Simulation summary

Pb2Pd in I4/mcm, -1% isotropic strain within the (001) plane / DFT-r2SCAN / volume per atom 23.5 Å³/atom [measured: unstrained Pb2Pd (I4/mcm): volume = 22.95 Å³/atom (diffraction)]
sulfur in Pm-3m, uniaxially strained by +0.5% along [111] / AM05 / near-Fermi-level density of states (DOS, window half-width ≈ 0.2 eV) 0.443 states/eV per atom / Fermi velocity averaged over the Fermi surface 15.12 10⁵ m/s
FeNi3 in R-3m, -2% isotropic strain within the (0001) plane / DFT-PBEsol / net magnetization 1.03 μ_B/atom [measured: unstrained FeNi3 (Pm-3m): saturation moment per atom = 1.183 μB (magnetic induction)]
Sr2Sn2As3Cl3 in Cm / rev-vdW-DF2 / lattice constant a 15.67 angstrom / ρ 4.462 g/cc / lattice angle β of the conventional cell 113.3 °